Crystal  Symmetry  Case  Theory  Remark  Result  expt.
C  Fd-3m  -1% uniaxial strain along [110]  AM05  -  energy relative to the unstrained cell 2.180 meV/atom; uniaxial stress, positive in tension -12.06 GPa  -
Cs2KMoF6  Fm-3m, #225  -  HSEsol  -  computed band gap 4.1 eV  -
Na2Al2P2S  C2/m, #12  -  PBEsol  doubtful  hole mass (harmonic mean over directions) 0.460 m_e  -
Y3C  R-3c, #167  -  PET-OMAD-S (machine-learned potential)  -  volume 24 Å³ per atom  -
AuAlS2  Pccm  -  rev-vdW-DF2  -  hole mass (harmonic mean over directions) 0.316 m_e; shear modulus (Hill average) 16.43 GPa; Young's modulus (Hill average) 40.95 GPa; energy relative to the R-3m structure 57.12 meV/atom; Poisson's ratio (Hill average) 0.246  -
Nb2ZnCl6  C2/m  on the lattice of Nb2CdCl6  r2SCAN+D3(BJ)  -  mean distance to the nearest neighbour 2.463 Å; mean distance from the Zn site to its 6 nearest neighbours 2.477 Å  -
Mn4Co4BiSb3  P-43m, #215  -  PBEsol  -  energy of formation 0.0 eV per atom  -
BeZn4Se3Te2  Imm2, #44  -  r2SCAN+SOC  -  mean electron mass 0.15 electron masses  -
LiNbO3-type MgTiO3  R3c, #161  (10-10) plane strained biaxially by +2%  MACE-MPA-0 (machine-learned potential)  -  energy relative to the unstrained cell 7.019 meV/atom; mean in-plane stress, positive in tension 5.166 GPa  -
Cd2Zn3SSe4  R3m, #160  -  r²SCAN  -  lowest optical phonon at the zone centre (negative if imaginary) 28.17 cm⁻¹; mean lattice thermal conductivity at 300 K 6.574 W/(m K); lattice thermal conductivity across the c axis at 300 K 7.393 W/(m K); mean lattice thermal conductivity at 300 K with a single isotope of each element 6.795 W/(m K)  -
Ca3Cu2Zn2P4  P-3m1, #164  -  PET-OMat-S (machine-learned potential)  -  energy of formation -0.8 eV per atom  -
MnP-type NiSi  Pnma, #62  -  SevenNet-l3i5 (machine-learned potential)  without LO-TO splitting  top optical phonon 357 cm⁻¹  NiSi (Pnma): highest zone-centre phonon 398 cm⁻¹ (film, Raman scattering at room temperature)